Computed values

| Crystal | Symmetry | Case | expt. | Theory | Remark | Result |
|---|---|---|---|---|---|---|
| NbW3Se4Te4 | Pm | - | - | PBE+D3(BJ) | - | mean distance from Se to its 3 nearest neighbours 2.554 Å |
| LaNi2Si | No. 166 | - | - | rVV10 | - | density of states within about 0.2 eV of the Fermi level 0.704 states/eV per atom; mean Fermi velocity 4.237 10⁵ m/s |
| B2NP | R3m | neutral H interstitial, 28-atom cell | - | DFT-LDA | - | largest shift of a host atom 0.610 Å |
| TiAu4 | No. 87 | - | - | GGA-PBE | doubtful | density of states within about 0.2 eV of the Fermi level 0.486 states/eV per atom |
| InSe | No. 160 | two-dimensional crystal, N = 3 layers | - | HSE06+D3(BJ) | - | ionization energy 5.88 eV |
| AgIn | - | (100) film, about 7 Å thick (on the ordered crystal's own axes) | - | PW91 | - | density of states within about 0.2 eV of the Fermi level 0.429 states/eV per atom |
| BaCP2(10-10) | No. 166 | 9.0 Å thick layer | - | LAK | - | theoretical band gap 1.06 eV |
| PbSiGeC | No. 24 | - | - | r²SCAN | doubtful: it includes the strain energy of another functional's geometry | energy of mixing from PbSiGe2 and PbSiC2 in the P-4m2 structure 124.3 meV/atom |
| CdSiO3(100) | No. 12 | 6.7 Å thick layer | bulk CdSiO3 (P21/c): band gap 5.1 eV (powder, 10 K, synchrotron UV-VUV luminescence excitation edge) | DFT-LDA | - | theoretical smallest direct gap 2.195 eV |
| AgInTe2 | R3m | neutral Te vacancy (next to 1 Ag and 3 In), 28-atom cell, from the pure elements | - | PET-OMAD-S (machine-learned potential) | - | formation energy 2.12 eV |
| InGa2P3 | Imm2 | (010) surface, 5.9 Å film | - | GGA-PBEsol | - | electron affinity 5.19 eV |
| Ge6Si | No. 1 | Al-on-Ge substitution (AlGe) (site 1 of 12), 1/24 substitution | - | GGA-PBEsol | - | lattice constant a 3.977 Å; lattice constant b 6.923 Å; lattice constant c 12.04 Å; mean distance from the doped site to its 4 nearest neighbours 2.462 Å; change in volume per atom 0.388 % |
| Pd2AuSn2 | No. 156 | - | - | PET-MAD-S 1.6 (machine-learned potential) | - | volume 19.6 Å³/atom |
| CaC2-II | C2/c | (010) surface, 8.2 Å film | - | DFT-LDA | - | ionization energy 5.59 eV |
| AlIn3P4 | No. 215 | - | - | WC | - | transverse speed of sound in a polycrystal 2.867 km/s; elastic Debye temperature 328.0 K |
| Sn2ZrTiO6 | No. 99 | - | - | SevenNet-l3i5 (machine-learned potential) | - | volume 14.4 Å³/atom |
| Cd6S4TeSe | No. 21 | - | - | GGA-PBE | - | theoretical band gap 0.65 eV |
| ilmenite-type NaNbO3 | R-3 | (10-11) surface, 13.3 Å film | - | GGA-PBE | doubtful: it includes the strain energy of another functional's geometry | surface energy 0.67 J/m2 |
| WMoS3Se | No. 156 | I-on-Se substitution (ISe), 1/4 substitution | - | GGA-PBEsol | doubtful: it includes the strain energy of another functional's geometry | substitution energy 1.91 eV |
| InGa5P6 | No. 156 | Al-on-Ga substitution (AlGa) (site 3 of 5), 1/15 substitution | - | GGA-PBEsol | - | substitution energy -0.36 eV |
| NaGa4(100) | No. 139 | 4.2 Å thick layer | - | r²SCAN | - | mean distance to the nearest neighbour 2.645 Å; distance between the film's outermost nuclei 2.111 Å; shortest distance between two atoms 2.470 Å |
| HfTiSn2S8 | No. 12 | neutral vacancy on the S sublattice (VS) (next to 2 Sn and 1 Ti), 24-atom supercell | - | GGA-PBE | doubtful | net spin moment of the cell 0.346 μB; largest spin moment on one atom 0.101 μB |
| PtSeTe(11-20) | No. 156 | 7.9 Å thick layer | - | PET-OMat-S (machine-learned potential) | - | surface energy 0.79 J/m2 |
| InGa2Al2Sb4As | No. 8 | - | - | SevenNet-l3i5 (machine-learned potential) | - | volume 29.9 Å³/atom |
| Hf2ZrTiO8 | I-42m | La substituting for Zr, 1 in 4 | - | r²SCAN | doubtful: it includes the strain energy of another functional's geometry | substitution energy 3.31 eV |
| SnGeSeTe | No. 6 | neutral Ge-on-Sn antisite defect (GeSn) (next to 2 Se and 1 Te), 32-atom supercell | - | r2SCAN+rVV10 | - | mean outward shift of the defect site's first shell of neighbours -0.093 Å; largest shift of a host atom 0.114 Å |
| MgHgS2 | R3m | N substituting for S (next to 1 Hg and 3 Mg), under +1.5% of biaxial strain in the (0001) plane ({111} on the underlying cubic axes), 25% N | - | HSE06@PBE | - | theoretical widest gap near the Fermi level 1.265 eV; theoretical gap between filled and empty levels 1.265 eV; net spin moment of the cell 1 μB |
| NiAs-type SnCu | P63/mmc | (10-10) surface, 3.6 Å film | - | GGA-PBEsol | doubtful | density of states within about 0.2 eV of the Fermi level 0.500 states/eV per atom |
| MoTeSe | - | two-dimensional crystal | - | GGA-PBEsol | - | mean distance to the nearest neighbour 2.593 Å; height between the outermost atoms 3.708 Å; lattice constant a 3.232 Å; lattice constant b 6.275 Å; mean distance from Te to its 3 nearest neighbours 2.814 Å; mean distance from Se to its 3 nearest neighbours 2.495 Å |
| HgPb3S4 | No. 221 | - | - | WC | - | density of states within about 0.4 eV of the Fermi level 0.168 states/eV per atom |
| BaPdF4 | No. 140 | neutral interstitial H atom (H_i), 24-atom supercell | - | GGA-PBE | - | net spin moment of the cell 1 μB; largest spin moment on one atom 0.690 μB |
| Al5P2As3 | No. 8 | - | - | GGA-PBEsol | - | lattice constant a 13.13 Å; lattice constant b 3.961 Å; lattice constant c 9.697 Å; density 3.191 g/cm³; mean distance to the nearest neighbour 2.399 Å; β of the conventional cell 119.5 ° |